In4Sb3As (P-43m) by GGA-PBE => V/N 35 Å³/atom
Ag2LiCl2Br (P3m1) by GGA-PBEsol => V/N 20 Å³/atom
Zr3TiO8 (I-42m) by GGA-PBE => V/N 11 Å³/atom
Cd2SSe (P4/mmm) by GGA-PBEsol => V/N 21 Å³/atom
lead zirconate titanate 50/50 (I4mm) by r²SCAN => V/N 13 Å³/atom
beta-FeB (Pnma) by CHGNet 0.3.0 (machine-learned potential) => V/N 8 Å³/atom [measured: volume = 8.23 Å³/atom (300 K, diffraction)]
Fe2CuNi (P4/mmm) by GGA-PBE => V/N 12 Å³/atom
SnGe2O6 (C2) by r²SCAN => V/N 15 Å³/atom
Cu3Al4 (C2/m) by EAM (force field) (remark: doubtful: it relaxed to a cell whose proportions differ from the given one's by over 8%) => V/N 13 Å³/atom
BaZrAl4SiGe3 (Pm) by vdW-DF-C09 => V/N 21 Å³/atom
antimony(III) selenide (Pnma) by PET-OMat-S+D3(BJ) (machine-learned potential) => V/N 26 Å³/atom [measured: volume = 26.92 Å³/atom (diffraction)]
Sn3GeO8 (Cmmm) by GGA-PBEsol => V/N 11 Å³/atom
AlInSe2 (P1) by r2SCAN+D3(BJ) => V/N 26 Å³/atom
Bi2Te3 (R-3m) by LDA => V/N 33 Å³/atom [measured: volume = 33.95 Å³/atom (diffraction)]
rhombohedral ZnIn2S4 (R3m) by r2SCAN+D3(BJ) => V/N 23 Å³/atom [measured: volume = 22.65 Å³/atom (diffraction)]
Mg4Sn2SiGeN8 (P1) by PET-OMat-S (machine-learned potential) => V/N 13 Å³/atom
BaAlSi (P-6m2) by r²SCAN => V/N 28 Å³/atom
FeNiSi2 (P21) by PET-OMat-S (machine-learned potential) => V/N 11 Å³/atom
tetragonal dimanganese arsenide by SevenNet-l3i5 (machine-learned potential) => V/N 14 Å³/atom [measured: volume = 14.86 Å³/atom (diffraction)]
La2BiO2 (I4/mmm) by SevenNet-l3i5 (machine-learned potential) => V/N 24 Å³/atom
LaSO (Cmce) by GGA-PBEsol => V/N 19 Å³/atom [measured: volume = 19.43 Å³/atom (diffraction)]
Cd4TeSe3 (P-43m) by BLYP+D3(BJ)+SOC => V/N 30 Å³/atom
SnGe2SeTe2 (P3m1) by GGA-PBE => V/N 28 Å³/atom
NaCl-type lutetium monosulfide by PET-OMAD-S (machine-learned potential) => V/N 19 Å³/atom [measured: volume = 18.82 Å³/atom (diffraction)]